DFT results

A two-dimensional crystal of MoSSe was studied in revPBE, where its wavenumber of the lowest-lying optical phonon at the Brillouin zone centre (negative if imaginary) equals 118.3 cm-1.

CsCl-type LiHg in Pm-3m was studied in PET-OMAD-S (machine-learned potential), where its average volume per atom equals 17.2 Å^3/atom. When it is measured, the volume is 17.76 Å³/atom (diffraction).